Task: estimate the r2SCAN meta-GGA result for the (100) facet of MnP-type MoAs (t_film = 9.1 Å).
Answer: density of states N(E) averaged over approximately EF ± 0.2 eV 0.742 states/eV per atom

Experimentally, CsSbF6 (R-3) has a = 7.904, c = 8.261 Å (diffraction).
Task: estimate the r2SCAN meta-GGA result for CsSbF6 in R-3 (remark: doubtful).
Answer: cell parameter a 7.823 Å and c-axis lattice parameter 8.047 Å